DFT results

Formula & Space group & System & Functional & Remark & Result & experimental value \\
\hline
Rb$_3$PdF$_5$ & P4/mbm, tetragonal & oxygen-for-fluorine substitution (next to 4 Rb), 1 in 20 & r²SCAN & - & net spin magnetic moment per cell 1 μB; highest spin moment of any atom 0.968 μB & - \\
FePt$_2$Ni & P4/mmm, tetragonal & tungsten-for-nickel substitution, 1 in 8 & r²SCAN & - & a-axis lattice constant 3.848 Å; lattice parameter c 3.693 Å; average nearest-neighbor distance at the 12-coordinate dopant site 2.708 Å; volumetric strain based on volume per atom 1.070 % & - \\
V$_4$Mo & R-3m, rhombohedral & (0001) facet, 8.7 Å film & LDA & - & E$_{vac}$ − E$_F$ 4.0 eV & - \\
SrCuGe & I4$_1$md, tetragonal & (100) facet, 8.6 Å film & HSE & - & computed band-gap energy 0.0 eV & - \\
Ce2Ru2Al & Cmce & - & r²SCAN & - & a-axis lattice constant 5.883 Å; lattice parameter b 10.47 Å; lattice parameter c 6.648 Å; volumetric mass density 8.262 g/cm3; average nearest-neighbour interatomic distance 2.584 Å; closest atom–atom distance 2.560 Å & a = 5.891, b = 9.96, c = 6.955 Å (polycrystal, X-ray diffraction, on the paper's own axes) \\
HfZr$_2$CN$_2$ & I4/mmm, tetragonal & (110) facet, 9.1 Å film & LDA & - & D(E) averaged from about 0.2 eV below to about 0.2 eV above E$_F$ 0.219 states/eV per atom & - \\
CoCuF6 & C2/m & Ag substituting for Cu, 1 in 4 & BEEF-vdW & doubtful & highest spin moment of any atom 2.932 μB & - \\
Si$_5$Ge$_3$Sn$_2$ & Cm, monoclinic & neutral silicon antisite on the tin site (next to 2 Ge and 2 Si), 30-atom cell & HSE06@PBE & - & computed largest gap near E$_F$ 0.706 eV; computed ε(lowest unoccupied) − ε(highest occupied) 0.706 eV & - \\